Calculated properties

revTPSS predicts that Rb3OI (space group No. 221) has a harmonic mean of the directional hole effective masses of 1.121 mₑ.
r2SCAN gives GaSi5 (space group P-3m1) a V/N of 14.7 A^3/atom.
PBEsol predicts that ordered Sc0.25Ga0.25Al0.5N (space group No. 25) (+4.5% biaxial strain parallel to (001), zero out-of-plane strain) has a calculated energy band gap of 2.56 eV.
HISS predicts that VRh (space group No. 65) has a calculated energy band gap of 0.00 eV.
PBEsol gives FeNi2ZnN (space group No. 123) a V/N of 10.2 A^3/atom.
PBE0 predicts that In2Ga3As4Sb (space group R3m) has a calculated energy band gap of 0.71 eV.
r2SCAN gives Au6MgAl (space group No. 225) (remark: without LO-TO splitting) a highest-frequency Γ mode without LO–TO splitting of 216 cm^-1.
HSE06 predicts that SnPbSi (space group No. 156) has a formation energy from the elements of 0.27 eV per atom.
r2SCAN predicts that CaAg2P (space group No. 8) (remark: without LO-TO splitting) has a highest-frequency Γ mode without LO–TO splitting of 333 cm^-1.
PET-MAD-S 1.6 (machine-learned potential) gives BaSrCuO2Se (space group No. 139) (+0.5% (001) biaxial strain) a V/N of 19.0 A^3/atom.
r2SCAN+rVV10 predicts that Sr2Cr3As2O2 (space group No. 119) (at p = 8 GPa) has a V/N of 15.3 A^3/atom.
r2SCAN predicts that ordered CsSnP0.5Sb0.5 (space group No. 156) has a harmonic mean of the directional hole effective masses of 0.414 mₑ.
PBEsol predicts that SrLaAgAl (space group F-43m) has a formation energy from the elements of -0.20 eV per atom.
As measured, AgGaTe2 (I-42d) has a formation enthalpy of -119.6 kJ/mol (298 K, EMF). PET-MAD-S 1.6 (machine-learned potential) gives AgGaTe2 (space group R-3m) a formation energy from the elements of -0.18 eV per atom.
r2SCAN+D3(BJ) predicts that IrTeCl (space group P3m1) (remark: without LO-TO splitting) has a highest-frequency Γ mode without LO–TO splitting of 240 cm^-1.
M06-SX predicts that ZrTaMo2 (space group No. 225) has a calculated energy band gap of 0.00 eV.
HSE06 predicts that LuNbO4 (space group Cmc21) has an electron effective mass m* of 1.40 mₑ.
PBEsol predicts that ordered Si0.5Ge0.375Sn0.125 (space group No. 8) has a lattice constant a of 14.31 angstrom, a b lattice parameter of 4.004 angstrom, a c of 6.534 angstrom, a density of 3.999 g/cc, a mean nearest-neighbour (NN) spacing of 2.402 angstrom and a conventional unit cell angle β of 95.32 degrees.
Measurements on unstrained CV2 (Pbcn) find a volume of 10.99 Å³/atom (diffraction). PBEsol gives CV2 (space group No. 164) (-1.2% axial strain in the [11-20] direction) a V/N of 10.5 A^3/atom.
r2SCAN gives PNO (space group I212121) (+2% biaxial strain in the (010) plane, other dimensions held) a total energy per atom referenced to zero strain of 5.244 meV atom⁻¹ and a mean in-plane normal stress in the tension-positive convention of 3.909 GPa.
r2SCANh gives ZnN2F2 (space group No. 12) a calculated Eg^dir of 6.631 eV.
r2SCAN gives Cd4SSe3 (space group Pm) (-0.8% biaxial strain in the (001) plane) (remark: without LO-TO splitting) a highest-frequency Γ mode without LO–TO splitting of 265 cm^-1.
Measurements on CdTe (F-43m) find a = 6.477 Å and a density of 5.85 g/cm³ (cubic). HSE06 gives zinc-blende CdTe (space group F-43m) a lattice constant a of 6.563 angstrom, a density of 5.639 g/cc, a mean nearest-neighbour (NN) spacing of 2.842 angstrom and an average nearest-neighbor distance around Cd (CN = 4) of 2.842 angstrom.
PBEsol predicts that Rb2HgF6 (space group No. 225) has a formation energy from the elements of -1.79 eV per atom.
PET-OMAD-S (machine-learned potential) predicts that IrRh (space group No. 187) has a V/N of 13.8 A^3/atom.
HSE06 predicts that BaSrSc4S4Se4 (space group C222) (at 4 GPa) (remark: without LO-TO splitting) has a highest-frequency Γ mode without LO–TO splitting of 406 cm^-1.
DD-r2SCANH predicts that ordered KLaS0.5Se1.5 (space group No. 156) has a calculated Eg^dir of 4.172 eV.
PET-OMat-S (machine-learned potential) predicts that HfMoTi2Si4 (space group No. 6) has a Hill shear modulus of 89.27 GPa, an isotropic Young's modulus in the Voigt–Reuss–Hill (VRH) scheme of 225.8 GPa, a Voigt-Reuss-Hill Poisson ratio ν_VRH of 0.265, an isotropic aggregate VP of 6.510 km/s, a S-wave velocity of the polycrystalline material of 3.683 km/s and a Debye temperature (elastic) of 492.1 K.
SG4 predicts that Nb5Ag (space group No. 65) (+3% axial strain in the [100] direction) has an electronic DOS in a window of about ±0.2 eV centered on the Fermi energy of 0.952 states/eV per atom, a total energy per atom referenced to zero strain of 7.217 meV atom⁻¹ and a uniaxial stress (+ tensile, − compressive) of 4.566 GPa.
HSE06 gives Fe3Si (space group Fm-3m) (-1.6% uniaxial strain along [001]) a lowest zone-center optical phonon frequency (negative if imaginary) of -108.6 cm^-1.
SevenNet-0 (machine-learned potential) gives Zn3Sc2Os (space group P4/mmm) a Hill shear modulus of 26.36 GPa, an isotropic Young's modulus in the Voigt–Reuss–Hill (VRH) scheme of 72.61 GPa, a second-order elastic constant C11 of 125.4 GPa, a second-order elastic constant C12 of 82.47 GPa, a second-order elastic constant C13 of 86.42 GPa and a second-order elastic constant C33 of 128.1 GPa.
OFR2 predicts that CaAg2La (space group Fm-3m) has a formation energy from the elements of -0.28 eV per atom.